Simulation summary

Compound; Space group; Functional; Average volume per atom [Å3/atom]; lab value
hexagonal Mg₄Rh₂AlSi; P6̄m2, No. 187; r2SCAN meta-GGA; 17; -
orthorhombic UOsB₄; Cmmm, No. 65; r2SCAN meta-GGA; 10; -
orthorhombic Ni₂RuS₄; Imma, No. 74; r2SCAN meta-GGA; 15; -
monoclinic K₂HgTiO₄; C2, No. 5; r2SCAN meta-GGA; 17; -
monoclinic RbCdVCl₆; C2, No. 5; r²SCAN+U+rVV10; 29; -
tetragonal CaZrFe₄Si₄; P4/mmm, No. 123; r2SCAN meta-GGA; 15; -
cubic BaTaF₇; Pa3̄, No. 205; r2SCAN meta-GGA; 14; -
L10 PdZn; -; r2SCAN meta-GGA; 14; volume = 14.06 Å³/atom (diffraction)
monoclinic C₁₂H₁₄O₇; P2₁, No. 4; r²SCAN+rVV10; 9; -
monoclinic Y₄SnAsSe₂; P2/m, No. 10; r²SCAN+rVV10; 26; -
tetragonal ScTiIr₂; P4/mmm, No. 123; r2SCAN meta-GGA; 16; -
tetragonal Li₂NpPuF₈; I4̄, No. 82; r2SCAN meta-GGA; 13; -